{"compound": "cubic Ra2HoSbO6", "space_group": "Fm-3m, #225", "method": "r²SCAN", "remark": "4f moments left out", "magnetic moment [Bohr magnetons per atom]": 0.00}
{"compound": "rhombohedral Pd-Ag compound Pd7Ag6(01-12)", "space_group": "R-3m, #166", "method": "r²SCAN", "work function Φ [eV]": 4.72}
{"compound": "tetragonal Nb-Ni-Sn compound NbNi12Sn3", "space_group": "P4/mmm, #123", "method": "r²SCAN", "magnetic moment [Bohr magnetons per atom]": 0.00}
{"compound": "triclinic Hf3SnO8 (hafnium tin oxide)", "space_group": "P1, #1", "method": "DD-r²SCANH with spin-orbit coupling", "calculated band gap [eV]": 6.28}
{"compound": "C40 CrSi2", "space_group": "P6222", "method": "DFT-LDA", "volume per atom [Å^3/atom]": 11.3, "experimental value": "volume 12.02 Å³/atom (diffraction)"}
{"compound": "tetragonal Na2HgSnS4 (sodium mercury tin sulfide)", "space_group": "I-4, #82", "method": "r²SCAN+rVV10", "bulk elastic modulus [GPa]": 27}
{"compound": "CaMg28Cr2VO32", "space_group": "Fmm2", "method": "HSE", "remark": "the magnetic order is undecided", "magnetic moment [Bohr magnetons per atom]": 0.08}
{"compound": "Th5Ru19P12", "space_group": "P-62m", "method": "r²SCAN", "volume per atom [Å^3/atom]": 15.3}
{"compound": "tetragonal Nb-W-Mo compound Nb2W3Mo4", "space_group": "I4/mmm, #139", "method": "r²SCAN", "ΔHf [eV/atom]": -0.09}
{"compound": "Mg5Ag3", "space_group": "P4/mmm", "method": "r²SCAN", "volume per atom [Å^3/atom]": 19.0}
{"compound": "MAX-phase Mo2GaC", "method": "r²SCAN", "magnetic moment [Bohr magnetons per atom]": 0.00}
{"compound": "LiDyO2", "space_group": "Pnma", "system": "O vacancy", "method": "the study of a defect (r²SCAN, against HSE06's band edges)", "O vacancy formation energy under O-poor conditions with the Fermi level at mid-gap [eV]": 0.05}
{"compound": "Pd4Al", "space_group": "P213", "method": "r²SCAN+rVV10", "crystal density [g/cm3]": 10.35, "energy above the lowest-energy combination of other phases [meV per atom]": 21, "crystal binding energy relative to isolated atoms [eV/atom]": 4.82, "electronic density of states at the Fermi level N(EF) [per eV per atom]": 0.41}
{"compound": "Pd3B", "space_group": "Pnma", "method": "r²SCAN", "bulk elastic modulus [GPa]": 191}
{"compound": "AgIn2", "space_group": "Fm-3m", "system": "(100) surface", "method": "r²SCAN", "specific surface energy [J/m^2]": 0.67}
{"compound": "tetragonal Al2TeSe2", "space_group": "I4_1md, #109", "method": "G0W0 from r²SCAN (with r²SCAN's spin-orbit coupling added)", "calculated lowest direct G₀W₀ quasiparticle gap including SOC [eV]": 4.07, "calculated Eg,dir − Eg (G0W0+SOC) [eV]": 0.06}